r2SCAN-L run on Al2Pt5U in I4/mmm finished: magnetization M = 0.31 μB per atom
HSE06+D3 run on C30H18 in P21/c finished: lattice parameter along the a axis = 9.289 Å, unit-cell parameter b = 15.23 Å, c = 6.480 Å, density ρ = 1.396 g/cm^3, mean nearest-neighbor separation = 1.160 Å, β angle of the conventional unit cell = 100.7 deg; vs experiment: a = 9.315, b = 14.983, c = 6.506 Å (single crystal, 100 K, single-crystal diffraction, on the paper's own axes)
PET-MAD-S 1.6 (machine-learned potential) run on MgRuAl in Amm2 finished: Hill-averaged shear modulus G_H = 56.17 GPa, Young's modulus (Voigt–Reuss–Hill average) = 145.3 GPa, VRH Poisson's ratio = 0.293, longitudinal sound velocity v_l (polycrystalline) = 5.823 km s⁻¹, transverse elastic wave velocity in the polycrystal = 3.150 km s⁻¹, Debye temperature derived from elastic moduli = 425.4 K
r2SCAN run on RbAlSbH in P63mc finished: formation enthalpy = -0.46 eV atom⁻¹
r2SCAN+rVV10 run on ordered Zr0.25Ti0.75S0.25Se1.75 in Cm, cell parameters taken from ZrSn3SSe7 (remark: doubtful: the cells may differ in a second way, such as a distortion that only some of them made, so their differences needn't come from the stated change) finished: theoretical band gap = 0.37 eV
r2SCAN run on Al4Cu2Ti3 in C2/m finished: lattice parameter along the a axis = 9.327 Å, unit-cell parameter b = 4.248 Å, c = 7.900 Å, density ρ = 4.661 g/cm^3, mean nearest-neighbor separation = 2.516 Å, β angle of the conventional unit cell = 120.5 deg
AM05 run on PdPtMn2 in Pmmm (remark: not the ground state; doubtful: it includes the strain energy of another functional's geometry) finished: formation enthalpy = -0.13 eV atom⁻¹
r2SCAN+D3(BJ) run on CH7N7O4 in Pc finished: mean atomic volume = 8.9 Å³ per atom; vs experiment: volume = 9.59 Å³/atom (293 K, diffraction)
MACE-MPA-0 (machine-learned potential) run on ordered Si0.5Ge2.5N4 in Pm, [001], [010] shear strain component = +1.8% finished: energy difference ΔE with respect to the unstrained lattice = 0.849 meV/atom, shearing stress = 1.225 GPa
HSE06 run on GaHgLa in P63/mmc (remark: without LO-TO splitting) finished: maximum zone-center phonon frequency (no LO-TO splitting) = 172 cm^-1
r2SCAN run on GaMgF5 in C2/c, (100) plane strained biaxially by -3.6% finished: mean atomic volume = 10.9 Å³ per atom
PET-OMat-S (machine-learned potential) run on chalcopyrite ZnGeP2 in I-42d, -0.5% biaxial strain in the (110) plane finished: energy difference ΔE with respect to the unstrained lattice = 0.495 meV/atom, average of the two in-plane principal stresses (tension taken as positive) = -0.821 GPa
HSE06 run on R-Nb2O5 in C2/m, -1.2% uniaxial strain along [001] finished: theoretical minimum vertical band gap = 4.449 eV, direction-averaged hole mass m_h (harmonic mean) = 1.871 m0, energy difference ΔE with respect to the unstrained lattice = 1.540 meV/atom, applied uniaxial stress (σ > 0 for tension) = -2.729 GPa; vs experiment: unstrained Nb2O5 (orthorhombic, Pbam): band gap = 3.5 eV
rVV10 run on C4H10Cl2N10Zn in C2/c, +3.6% biaxial strain in (001), no Poisson relaxation (remark: doubtful: two programs disagree under rVV10) finished: electron band mass = 3.96 m0
PBEsol run on SnHgCuAgSe4 in C2 finished: mean atomic volume = 25.8 Å³ per atom
PBEsol run on Ni7PtCoPd3 in Pmm2 finished: DOS near E_F (about ±0.4 eV) = 1.410 states/eV per atom, spin polarization near E_F = -63.61 %, maximum local spin moment = 1.915 μB
HSE06 run on InNaGeS4 in I-4 finished: mean atomic volume = 27.0 Å³ per atom
DD-RSH-CAM run on BiSeBr in P21/m, cell parameters taken from BiSeCl finished: theoretical minimum vertical band gap = 2.245 eV; vs experiment: BiSeBr (Pnma): smallest direct gap = 1.54 eV (film, room-temperature photoluminescence peak)
PBEsol run on FeRbCs2F6 in I4/m, ferromagnetic order finished: magnetization M = 0.50 μB per atom
rev-vdW-DF2 run on Cd6Se5Te in C2/m, at 2 GPa finished: DOS near E_F (about ±0.4 eV) = 0.308 states/eV per atom
PBEsol run on Zn2GaFe3 in P4/mmm (remark: without LO-TO splitting) finished: maximum zone-center phonon frequency (no LO-TO splitting) = 270 cm^-1
PBEsol run on Ag2AuSbTe4 in I-42m finished: DOS near E_F (about ±0.2 eV) = 0.356 states/eV per atom
PBEsol run on Cr2MgSrO8 in I-4m2 finished: lowest q = 0 optical phonon frequency ν_opt (minus sign if imaginary) = -111.2 cm^-1
vdW-DF2 run on ordered TiIn0.5Ga0.5 in P4/mmm finished: theoretical band gap = 0.00 eV
HSE06 run on simple hexagonal Sn finished: theoretical band gap = 0.00 eV; vs experiment: Sn (α (gray tin)): band gap = 0.0 eV
PBEsol run on MoTi in P4/nmm finished: mean atomic volume = 15.7 Å³ per atom
PBEsol run on PbGe2Se3 in P21/m finished: density ρ = 6.855 g/cm^3, mean nearest-neighbor separation = 2.760 Å, lattice parameter along the a axis = 6.888 Å, unit-cell parameter b = 3.980 Å, c = 10.66 Å, β angle of the conventional unit cell = 102.3 deg
HSE06+BSE run on InTlF6 in R-3 finished: electron–hole binding energy of the lowest direct excitonic state = 1.075 eV, n(589 nm) with excitonic effects = 1.691
HSE06 run on ordered Ta1.5Nb1.5Pt in Pmm2 finished: DOS near E_F (about ±0.2 eV) = 0.832 states/eV per atom, Hill-averaged shear modulus G_H = 105.1 GPa, Young's modulus (Voigt–Reuss–Hill average) = 274.2 GPa, VRH Poisson's ratio = 0.305, longitudinal sound velocity v_l (polycrystalline) = 5.051 km s⁻¹, transverse elastic wave velocity in the polycrystal = 2.677 km s⁻¹
HSE06 run on ordered GaP0.5As0.25Sb0.25 in P3m1 finished: theoretical minimum vertical band gap = 0.322 eV
r2SCAN run on Al2PtCo3Ir2 in Pmmm, (001) plane strained biaxially by +0.5% finished: longest Ir–neighbour distance in the first coordination sphere = 2.735 Å, strain perpendicular to the (001) plane = -0.595 %
TASK run on B5PAs3Sb in R3m, (0001) plane strained biaxially by -0.5% finished: direction-averaged hole mass m_h (harmonic mean) = 0.247 m0